First-principles data

formula	space group	case	method	remark	result	lab value
2H-TaS2	-	Hf_Ta, 12.5% Hf	r2SCAN+D3(BJ)	doubtful: the cells may differ in a second way, such as a distortion that only some of them made, so their differences needn't come from the stated change	density of states within about 0.4 eV of the Fermi energy 0.514 states/eV per atom	-
ordered Mo1.5W0.5Sb3	#8	-	SOGGA	-	density of states within about 0.4 eV of the Fermi energy 0.485 states/eV per atom; excess enthalpy over a mechanical mixture of C2/m Mo2Sb3 and C2/m W2Sb3 0.389 meV atom⁻¹	-
Sc3Pt2Ag3	#189	(10-10) surface plane, 12.5 Å film	PBEsol	-	specific surface energy 1.84 J/m2	-
BaSrCu2Ge6	Amm2	-	LDA	-	calculated E_gap 0.00 eV	-
Pb2CdSe2Te	#164	V_Cd^{×}, 24-atom cell, from the pure elements	PBEsol	-	E_form 1.88 eV	-
TiZrCN	#160	O_N, 1 in 7	BLYP	doubtful: it includes the strain energy of another functional's geometry	substitution energy -1.90 eV	-
SrCaAgBi	#216	Cd_Ag, 1 in 8	r2SCAN+rVV10	doubtful: the moment doesn't fit the electron count, so bands are partly filled on this k-mesh	total spin magnetic moment of the cell 0.603 μ_B; largest on-site spin moment 0.085 μ_B	-
Nb10Ge7	#162	V_Ge^{×} (6-fold site), 34-atom cell, Ge-rich	LDA	doubtful: it includes the strain energy of another functional's geometry	E_form 2.04 eV	-
Ti10Ge7	#162	substitutional vanadium impurity at the Ti site (site 2 of 3), 1 in 20	PBEsol	-	density of states within about 0.4 eV of the Fermi energy 0.709 states/eV per atom	-
LiSrBO3	#14	Si_B, 1 in 4	PBEsol	-	total spin magnetic moment of the cell 1 μ_B; largest on-site spin moment 0.086 μ_B	-
Si8C7Ge	#216	N_C (site 2 of 2), 1 in 28	PBEsol	doubtful	substitution energy -0.64 eV	-
Ti3Ni3GeSi2	-	film, in (10-10) orientation,, about 10 Å thick (on the ordered crystal's own axes)	HSE06	-	calculated E_gap 0.00 eV	-
ScGaO3	R3	Sn substituting for Sc (site 1 of 2), 1 in 8	HSE06	-	calculated maximum gap around the Fermi energy 3.264 eV; calculated gap between the highest occupied and lowest unoccupied levels 1.173 eV; total spin magnetic moment of the cell 1 μ_B; largest on-site spin moment 0.187 μ_B	-
Ca4Bi6O13	#38	-	HSE06	-	calculated maximum gap around the Fermi energy 2.904 eV; calculated gap between the highest occupied and lowest unoccupied levels 2.904 eV	band gap = 2.82 eV (powder, diffuse reflectance)
MgInBr3	#62	(001) surface plane, 22.7 Å film	HSE06@PBE	-	EA 3.51 eV	-
Ba3YNb2O9	P-3m1	-	r2SCAN	-	unit cell dimension a 5.918 Å; c-axis lattice parameter 7.263 Å	-
Sr2SnP2	#36	-	HSE06	-	calculated E_gap 1.08 eV	-
Zr3Ta4C7	#2	V_Zr^{×} (site 2 of 2), 42-atom cell	HSEsol	-	density of states within about 0.4 eV of the Fermi energy 0.218 states/eV per atom	-
BaGeP2	#122	-	HSE06	-	calculated E_gap 1.17 eV	-
RbICl6	R-3m	-	PET-MAD-S 1.6+D3(BJ) (machine-learned potential)	-	V/N 30.0 Å³/atom	-
CuInS2	#62	-	HSE06	-	calculated E_gap 1.39 eV	CuInS2 (chalcopyrite, I-42d): band gap = 1.5 eV (298 K)
NbRh	#51	-	LDA	-	calculated E_gap 0.00 eV	band gap = 0 eV (B19, a metal, no gap)
TiTaSi	#157	Ta_Ti^{×}, 27-atom cell, from the pure elements	PBEsol	-	E_form 0.76 eV	-
KNaPdS2	Cmc21	(010) surface, 11.0 Å film	HSE06	-	specific surface energy 0.50 J/m2	-